Computed values

compound, symmetry, system, functional, remark, result, experiment
Be2Mn, P6_3/mmc, under biaxial strain of +1.6% in the (0001) plane, PET-MAD-S 1.6 (machine-learned potential), -, strain energy E_s 4.992 meV atom⁻¹; average in-plane stress (tensile positive) 5.912 GPa, -
SnGeO4, F-43m, -, LDA, -, calculated E_g (direct) 2.214 eV, -
MnAg3, Pmm2, -, PET-OMat-S (machine-learned potential), -, compression modulus 86 GPa, -
CdZnSn2O6, R3, -, HSE06@PBE, -, calculated E_g (direct) 3.047 eV, -
anatase-type ZrO2, I41/amd, -, PBEsol, -, calculated E_g (direct) 4.109 eV, "ZrO2 (monoclinic, P21/c): smallest direct gap 5.3 eV (electron energy loss spectroscopy)"
SrAl2HfO6, R32, -, HSE06, -, calculated E_g (direct) 5.301 eV, -
Sr2TiPbO6, P4/mmm, -, SevenNet-0 (machine-learned potential), -, compression modulus 130 GPa, -
Ba2SnTiO6, Fm-3m, -, PBEsol, doubtful, directionally averaged hole effective mass (harmonic mean) 1.049 m₀, -
TlSbSn2O6, Amm2, -, PBEsol, -, formation enthalpy -1.40 eV atom⁻¹, -
Fe3NiB2, Cmcm, -, PET-OMat-S (machine-learned potential), -, lowest optical phonon frequency at Γ (imaginary shown as negative) 129.7 cm^-1, -
Rb5CuSe3, P-62m, -, PBE, doubtful, directionally averaged hole effective mass (harmonic mean) 2.740 m₀, -
ZrTi4N5, R-3m, -, PET-OMat-S (machine-learned potential), -, lowest optical phonon frequency at Γ (imaginary shown as negative) 116.9 cm^-1, -
alpha-NaFeO2-type potassium bismuth sulfide, -, -, SevenNet-l3i5 (machine-learned potential), -, cell volume per atom 27.9 Å³/atom, "volume 27.18 Å³/atom (293 K, diffraction)"
Sr2HfTiO6, Pmm2, -, PBEsol, -, a-axis length 4.013 Å; length of lattice vector b 7.932 Å; lattice parameter c 4.073 Å; mass density 6.374 g cm⁻³; mean nearest-neighbour distance 2.081 Å, -
GaIn3Sb4, Amm2, [010] axis strained uniaxially by +1.2%, r2SCAN, -, strain energy E_s 0.984 meV atom⁻¹; σ_uniaxial (tensile > 0) 0.788 GPa, -
PtCoOSe, R3m, -, PET-MAD-S 1.6 (machine-learned potential), without LO-TO splitting, maximum zone-center phonon frequency (no LO-TO splitting) 623 cm^-1, -